First-principles data

1. Al3BN4, 2D sheet: PBE+D3 electron affinity χ 2.0 eV
2. zinc-blende InP (F-43m), (110) surface, 4.2 Å film: DFT-PBE electron affinity χ 3.6 eV [expt.: electron affinity = 4.4 eV ((110) face, derived from the photoelectric threshold)]
3. trigonal Ga5AlN6 (P31m, #157), (10-10) surface plane, 14.4 Å thin film: PW91 electron affinity χ 3.9 eV
4. 1T-HfSe2 (P-3m1), sheet, 3 layers: r2SCAN+rVV10 electron affinity χ 5.0 eV
5. YGaAlN3 (P21), (100) surface, 5.1 Å film: HSE06@PBE electron affinity χ 1.7 eV
6. orthorhombic CsO3Cl (Pmn21, #31), (100) surface plane, 9.8 Å thin film: DFT-r2SCAN electron affinity χ 0.8 eV
7. orthorhombic Sr2PdO3 (Immm, #71), (010) surface plane, 4.0 Å thin film: DFT-HSE06 electron affinity χ 2.1 eV
8. trigonal ordered In0.5Al0.5N (P3m1, #156), (11-20) surface plane, 5.0 Å thin film: DFT-PBE electron affinity χ 4.4 eV
9. Ge2SSe, sheet: DFT-r2SCAN electron affinity χ 3.2 eV
10. alpha-GeTe, (11-20) surface plane, 10.4 Å thin film: DFT-r2SCAN electron affinity χ 4.2 eV [expt.: GeTe (R3m): electron affinity = 4.2 eV (2e+20 carriers per cm³, from Al-Al2O3-GeTe junction, tunnelling)]
11. trigonal Mg3SSeTe (P3m1, #156), (11-20) surface plane, 6.4 Å thin film: DFT-PBEsol electron affinity χ 3.3 eV
12. trigonal ordered Cd0.5Zn0.5Se0.5Te0.5 (P3m1, #156), (11-20) surface plane, 6.4 Å thin film: DFT-PBE electron affinity χ 3.7 eV
13. rhombohedral ordered YSc0.5Al0.5N2 (R3m, #160), (11-20) surface plane, 6.5 Å thin film: DFT-PBEsol electron affinity χ 2.0 eV
14. A-type Y2O3 (P-3m1, #164), (11-20) surface plane, 5.5 Å thin film: DFT-PBE electron affinity χ 1.7 eV [expt.: Y2O3 (Ia-3): electron affinity = 1.84 eV]
15. lautite (CuAsS) (Pnma, #62), (010) surface plane, 5.6 Å thin film: DFT (LDA) electron affinity χ 4.2 eV
16. Zn2SSe (R3m), (11-20) surface, 7.8 Å film: DFT-PBE electron affinity χ 3.6 eV
17. orthorhombic SnGeSi4 (Imm2, #44), (010) surface plane, 8.1 Å thick hydrogen-passivated film: DFT-PBE electron affinity χ 3.6 eV
18. orthorhombic PbSnS2 (Amm2, #38), (010) surface plane, 10.2 Å thin film: DFT-r2SCAN electron affinity χ 3.8 eV
19. ordered Hf0.5Zr0.5O2, (010) slab, slab thickness of about 10 Å, surface indexed in the ordered cell: DFT-PBE electron affinity χ 3.7 eV
20. 3C-SiC (F-43m, #216), (110) surface plane, 9.3 Å thick hydrogen-passivated film: PBEsol+D3 electron affinity χ 3.2 eV
21. monoclinic ordered In0.5Ga0.5N (Cm, #8), (010) surface plane, 8.5 Å thin film: DFT-r2SCAN electron affinity χ 4.7 eV
22. monoclinic ordered Sb2Se1.5Te1.5 (C2/m, #12), 2D sheet, 2L: HSE06+D3(BJ) electron affinity χ 4.5 eV
23. ZnO, (10-10) slab, thickness ≈ 11 Å, Cd substituted for the outermost Zn: DFT-PBE electron affinity χ 4.6 eV
24. trigonal ordered Cd0.5Hg0.5Se (P3m1, #156), (11-20) surface plane, 6.5 Å thin film: revPBE electron affinity χ 3.9 eV